Simulation summary

Compound, Space group, Case, experiment, Theory, Remark, Net magnetic moment [μB per atom]
rhombohedral VGa₃O₆, "R3, #146", -, -, PBE+U, -, 0.0
Rb7VAs4, Pmn21, -, -, PBE, -, 0.0
Mg4ReN4, P-43m, +1.5% biaxial strain in the (001) plane, -, PBEsol, -, 0.2
Mn2PCl, Cm, +2.4% biaxial strain in the (001) plane, -, HSE06, -, 0.0
tetragonal MnCoPd, "I4mm, #107", -, -, PBE, -, 1.8
PbNi2O3, Cmmm, at 6 GPa, -, LDA, -, 0.1
MnTiAsBi, P3m1, -, -, PBE+rVV10L, -, 0.9
monoclinic MnCoFe₂, "C2/m, #12", +1.12% shear strain between [100] and [010], -, PBEsol, doubtful, 0.6
hexagonal ZrFe₆Si₆, "P6/mmm, #191", -, -, PBE, not the ground state, 0.6
CoPd, P-6m2, -, CoPd (phase not stated): saturation moment per atom = 1.16 μB, PBE, -, 1.1
orthorhombic Fe₂Pt₃PdNi₂, "Pmm2, #25", -2.4% uniaxial strain along [001], -, r2SCAN, -, 1.2
cubic Ni₂PdSn, "Fm3̄m, #225", on the lattice of Ni2CuSn, -, LDA, -, 0.0
cubic Sr₂ScReO₆, "Fm3̄m, #225", -, -, optB86b-vdW, doubtful, 0.1
beta-MnB, -, -1% uniaxial strain along [100], unstrained MnB (Pnma): saturation moment per atom = 0.96 μB (0 K), PBE, -, 0.9
orthorhombic HfVTi₂O₈, "Cmm2, #35", -0.5% biaxial strain in the (100) plane, -, LAK, -, 0.1
tetragonal MnNiAl₂, "P4/mmm, #123", -, "Ni0.5Mn0.5Al (alloy, Pm-3m): saturation moment per atom = 0.385 μB (4 K, vibrating sample magnetometry)", PW91, -, 0.5
FeBi₂Se₄, -, "2D sheet, +6% biaxial strain in its plane", -, LDA, -, 0.6
HfZrVNb2N5, Imm2, -, -, PBE, -, 0.1
cubic Sr₂CrMoO₆, "Fm3̄m, #225", -, -, PBEsol, -, 0.2
hexagonal WReS₄, "P6̄m2, #187", at 6 GPa, -, LDA, -, 0.0
CoC2N2S2, -, "sheet, +3% biaxial strain in its plane", -, rSCAN, -, 0.1
gaspéite (NiCO₃), -, +2% uniaxial strain along [11-20], -, revTPSS, -, 0.0
monoclinic Fe₃CoPt₃Ni, "P2/m, #10", -, -, LDA, -, 1.5
tetragonal Pb₂RuSnO₆, "I4/m, #87", -, -, PBE, -, 0.2